First-principles data

With DFT-r2SCAN, we obtain for Co2MnGe [P4/mmm] a maximum local magnetic moment of 3.17 Bohr magnetons, a magnetisation μ0M of 1.26 T, a magnitude of the spin polarisation of the Fermi-level density of states of 100 % and an energy by which FM order is favored over the best competing order of 80 meV per magnetic atom. In experiments on Co2MnGe (L21, Fm-3m), the saturation magnetisation is 1.259 T. In experiments on Co2MnGe (Fm-3m), the ordered moment is 3.25 μB (for Mn, XMCD).

With derived from HSE06, and from the study of doping limits (r²SCAN, against HSE06's band edges), we obtain for epsilon-oxovanadium(V) phosphate [No. 9] an energy difference between the n-type and p-type doping limits of 2.51 eV.

With an optimally tuned hybrid with spin-orbit coupling, we obtain for orthorhombic As1 Cd1 P1 [No. 24] a theoretical band gap Eg of 1.19 eV.

Calculations on interstitial Si in Mg4CdTe5 [P3m1] with r²SCAN+rVV10 yield a partial atomic volume of a single added Si atom of 15.3 Å^3 and a net cell magnetic moment change ΔM for one added Si atom of 0.00 Bohr magnetons.

Calculations on Bi2O2Se [I4/mmm] with QSGW yield a theoretical band gap Eg of 1.39 eV.

With DFT-r2SCAN, we obtain for monoclinic Cu7 Sb1 [No. 11] an E_form of 0.07 eV per atom.

Calculations on monoclinic neodymium pyrosilicate [No. 14] with DFT-HSE06 (remark: 4f levels left out) yield a theoretical band gap Eg of 6.37 eV.

Calculations on 24R-carborundum with DFT-HSE06 yield a theoretical band gap Eg of 2.61 eV. When SiC (R3m) is measured, the band gap is 2.73 eV (24R, 8 K, exciton energy gap).

With DFT-r2SCAN, we obtain for the (110) surface of SrNi4Sn2 [I4/mcm] (no spin) a vacuum work function of 2.33 eV.

With DFT-r2SCAN, we obtain for tetragonal Al5 Co2 Ta1 [No. 139] an elongation ratio of the Wulff shape of 1, a degree of flatness of the equilibrium particle shape of 1.09, an area-averaged γ of the equilibrium crystal shape (ECS) of 2.136 J m-2, a formation energy of a 5 nm nanoparticle of -0.199 eV per atom and a sphericity of the Wulff shape of 0.94.

Calculations on monoclinic Al2 As4 Sr3 [No. 15] with an estimate of Ce³⁺'s light (r²SCAN+U ΔSCF and a learned potential's force constants) yield an estimated Ce³⁺ Stokes shift of 0.15 eV and an estimated bandwidth of each component of the Ce³⁺ emission doublet at room temperature of 148 meV.

Calculations on rhombohedral In2 N1 Ti2 [No. 166] with DFT-r2SCAN yield a bulk modulus B of 113 GPa.